Calculated properties

Q: What does HSE06+D3 give for Cl₅GaH₂ (P1)?
A: The computed direct band gap is 5.994 eV.

Task: estimate the PET-OMat-S (machine-learned potential) result for Ti4NiAg (P4/mmm).
Answer: bulk modulus B 120 GPa

Q: What does HSE06+D3(BJ) give for Mo₂NbSe₄Te₂ (P3m1)?
A: The computed E_gap is 0.00 eV.

Task: estimate the PBEsol result for AgMnS₂ (P6₃/mmc) (at the lattice parameters of AgNiS₂).
Answer: mean NN distance 2.284 Å and average Mn-site bond length (6 nearest neighbors) 2.276 Å

Task: estimate the optB88-vdW result for hexagonal B₂Nb ([1-100], [11-20] shear strain component = +6.75%).
Answer: computed E_gap 0.00 eV
Experiment gives unstrained B2Nb (P6/mmm) a band gap of 0 eV (a metal, no gap).

Q: What does HSE06+D3(BJ) give for PS₂ (P4₂nm)?
A: The computed E_gap is 0.83 eV.

Q: What does PBEsol give for NpSi2 (C2/c) (+3% biaxial strain in the (001) plane) (remark: doubtful)?
A: The strain-induced change in total energy is 19.43 meV per atom.

Task: estimate the r2SCAN result for Be₂HgSe₅Zn₂ (R3m) (-1.5% uniaxial deformation along [11-20]).
Answer: electron band mass 0.16 m_e

Q: What does rev-vdW-DF2 give for α-GeSe (Pnma) (-1.5% uniaxial strain along [010])?
A: The electron band mass is 0.22 m_e.

Task: estimate the GW (G0W0@HSE06) result for In₂MgO₆Sn (P-3m1).
Answer: optical absorption threshold at 10 per micron 3.685 eV, reflectivity at 589 nm 12.80 %, real part of the complex refractive index at 589 nm 2.114, extinction coefficient at 589 nm 0.009, real part of the complex refractive index at 193 nm 1.954 and extinction coefficient at 193 nm 0.536

Task: estimate the rev-vdW-DF2 result for Br₂OV (Immm) (antiferromagnetic order between adjacent (001) planes).
Answer: total magnetic moment per atom 0.00 μB per atom

Task: estimate the r2SCAN+rVV10 result for FeGeO₂ (P4/nmm) (at the lattice parameters of SnGeO₂).
Answer: mean NN distance 1.991 Å and average Fe-site bond length (4 nearest neighbors) 1.958 Å

Task: estimate the PBEsol result for Sr3V2O8 (R-3m) (+2% biaxial strain in the (10-10) plane, other dimensions held) (remark: doubtful).
Answer: hole effective mass m_h* harmonically averaged over directions 2.077 m_e

Q: What does PBEsol give for Co₆Si₄V (P-6m2)?
A: The average volume per atom is 11.2 Å^3/atom.

Task: estimate the PBEsol result for NaLaTi2O6 (P4/mmm).
Answer: E_f -3.17 eV/atom

Task: estimate the PET-OMat-S (machine-learned potential) result for PtSn₂Te₈Ti (Cm) (remark: doubtful: it includes the strain energy of another functional's geometry).
Answer: E_f -0.33 eV/atom

Task: estimate the HSE06 result for Ga₂SSeTe (Cm).
Answer: Debye temperature (elastic) 221.2 K

Q: What does r2SCAN give for Mg₂S₅Se₃Zn₆ (P3m1)?
A: The E_f is -1.07 eV/atom.

Task: estimate the r2SCAN result for LaCr2Si2 (I4/mmm) (+1.6% uniaxial strain along [110]).
Answer: N(E) within ~0.2 eV of E_F 0.461 states/eV per atom, highest spin magnetic moment among all atomic sites 3.486 μB, strain-induced change in total energy 2.242 meV per atom and uniaxial stress (tension positive) 2.370 GPa

Q: What does HSE06 give for ClGdLa₂O₄ (P4/mmm)?
A: The electron band mass is 0.59 m_e.

Q: What does HLE17 give for WCl6 (R-3) (at 3 GPa) (remark: doubtful)?
A: The electron band mass is 1.22 m_e.

Task: estimate the r2SCAN result for BiCuSr (P4/nmm).
Answer: average volume per atom 27.2 Å^3/atom

Task: estimate the LDA result for MnSrZn₃ (Pm-3m) (remark: not the ground state).
Answer: total magnetic moment per atom 0.00 μB per atom

Q: What does r2SCAN give for In₄V₅ (I4/mmm)?
A: The average volume per atom is 17.0 Å^3/atom.

Q: What does HSE06 give for CuAu-type CuInS₂ (+0.8% isotropic strain within the (001) plane)?
A: The unit-cell edge length a is 3.976 Å, the unit-cell edge length c is 5.455 Å, the ρ is 4.670 g/cc, the mean NN distance is 2.379 Å, the minimum distance from S to its nearest neighbors is 2.345 Å and the longest S bond length in the first coordination shell is 2.481 Å.
Measurements on unstrained CuInS2 (chalcopyrite, I-42d) find a density of 4.75 g/cm³. Measurements on unstrained CuInS2 (P-4m2) find a = 3.932, c = 5.498 Å (single crystal, single-crystal X-ray diffraction).

Task: estimate the HSE06 result for Cu₄SbSn (P4mm).
Answer: lowest ω_opt(Γ) (< 0 if imaginary) 73.95 cm⁻¹

Q: What does SevenNet-l3i5 (machine-learned potential) give for Al₆CuRu₂ (C2/m) (+2.4% uniaxial deformation along [100]) (remark: doubtful: it relaxed to a cell whose proportions differ from the given one's by over 8%)?
A: The strain-induced change in total energy is 2.676 meV per atom and the uniaxial stress (tension positive) is 2.467 GPa.

Q: What does PBEsol give for CoFe₅GeMn (P2/m) (32% unlike-species pairs, P2/m ordering)?
A: The N(E) within ~0.4 eV of E_F is 0.905 states/eV per atom, the spin polarization near E_F is -4.55 %, the Voigt–Reuss–Hill shear modulus is 85.32 GPa, the Young's modulus (Voigt–Reuss–Hill average) is 224.1 GPa, the maximum phonon frequency at Γ (simulation cell) is 323.2 cm⁻¹ and the highest spin magnetic moment among all atomic sites is 2.422 μB.

Task: estimate the HISS result for AlCd₄Hf₅ (P4/mmm) (+0.5% isotropic strain within the (001) plane).
Answer: computed E_gap 0.00 eV

Task: estimate the ωB97X result for AlCOY (P6₃mc).
Answer: computed E_gap 6.78 eV

Task: estimate the PBEsol result for AlMn (P4/mmm) (all spins aligned parallel).
Answer: average volume per atom 12.7 Å^3/atom

Q: What does PET-OMat-S (machine-learned potential) give for TaTi₅ (Amm2)?
A: The lowest ω_opt(Γ) (< 0 if imaginary) is 61.15 cm⁻¹.